Calculated properties

Compound, Space group, Case, Method, Mean atomic volume [Å^3/atom], lab value
In2Ga2S2TeSe, P3m1, -, PET-MAD-S 1.6+D3(BJ) (machine-learned potential), 26.5, -
ordered Sn0.25Ge0.625Si0.125, P3m1, "ε_[0001] = +1.5%, uniaxial", LAK, 27.2, -
Ru2Rh, Cmcm, "ε_[100] = -1.6%, uniaxial", r2SCAN, 13.5, -
Ru2Ir2Co, R3m, +3% uniaxial strain along [0001], PBEsol, 13.4, -
B6AlSb7, Cm, -1.2% uniaxial strain along [100], PBE, 19.8, -
TiWO5, Pmn21, "(001) biaxial strain, ε = +1%", PBEsol, 13.3, -
hafnium germanate (HfGeO4), Pmn21, "(001) biaxial strain, ε = +1.6%", PET-MAD-S 1.6 (machine-learned potential), 17.9, unstrained HfGeO4 (I41/a): volume 10.34 Å³/atom (diffraction)
Pb3C2Ge, Imm2, -, PET-OMat-S (machine-learned potential), 23.3, -